Calculated properties

compound	symmetry	system	method	VRH Poisson's ratio	polycrystalline P-wave velocity [km/s]	transverse elastic wave velocity in the polycrystal [km/s]	θ_D from elastic constants [K]	expt.
cubic germanium(II) telluride	Fm-3m, #225	-	DFT (LDA)	0.189	4.389	2.719	301.4	GeTe (R3m): Poisson's ratio 0.27 (resonant ultrasound spectroscopy at room temperature), longitudinal speed of sound 3.3 km/s (polycrystal, resonant ultrasound spectroscopy), Debye temperature 166 K (calorimetric, low-temperature limit); GeTe (rhombohedral, R3m): transverse speed of sound 1.959 km/s (ceramic, 300 K, ultrasonic flaw detector)
LaPb3	Pm-3m, #221	on the lattice of LaIn3	DFT-PBE	0.331	3.167	1.593	175.6	-
α-CsPbI3	Pm-3m	-	DFT-PBEsol	0.312	2.366	1.236	112.5	-
Zr3Al	Pm-3n, #223	-	DFT-PBEsol	0.297	5.321	2.862	347.2	-
B2 CoAl	Pm-3m	on the lattice of CoFe	DFT-PBE	0.240	7.452	4.359	638.1	unstrained CoAl (Pm-3m): Debye temperature 630 K (calorimetric, adiabatic low-temperature calorimetry)
cubic perovskite RbZnF3	Pm-3m	-	SevenNet-0 (machine-learned potential)	0.298	4.792	2.571	348.9	-
TlBiO3	Pm-3m, #221	-	DFT (LDA)	0.272	4.366	2.443	326.7	-
rock-salt lithium fluoride	-	-	DFT-PBEsol	0.209	7.383	4.478	736.0	Poisson's ratio 0.225, longitudinal speed of sound 7.154 km/s (rock salt, 298 K, adiabatic, Hill average from single-crystal constants, ultrasonic pulse), transverse speed of sound 4.29 km/s (298 K), Debye temperature 730 K (calorimetric, near 0 K, from T^3 law)
Mn3Sb	Pm-3m, #221	-	DFT-PBE	0.274	5.876	3.280	451.6	-
cubic perovskite YAlO3	Pm-3m	-	DFT-r2SCAN	0.221	8.885	5.319	814.0	YAlO3 (Pnma): longitudinal speed of sound 8.13 km/s (at room temperature, from the elastic moduli and density); YAlO3 (perovskite structure, Pnma): transverse speed of sound 4.57 km/s (polycrystal)
half-Heusler ScNiSb	F-43m, #216	-	DFT-PBEsol	0.239	5.579	3.268	409.1	-
rock-salt barium monoselenide	-	-	DFT (LDA)	0.266	3.882	2.192	223.3	-
ScN	Fm-3m	on the lattice of NbN	DFT-PBEsol	0.215	10.70	6.443	969.1	unstrained ScN (Fm-3m): Debye temperature 721 K
cubic CsSnBr3	Pm-3m	-	PBEsol+D3(BJ)	0.318	2.859	1.478	147.7	-
ThB12 (thorium dodecaboride)	Fm-3m, #225	-	DFT-PBEsol	0.156	9.687	6.184	999.0	-
YIn3	Pm-3m	on the lattice of YTl3	DFT-PBEsol	0.286	3.273	1.793	202.7	-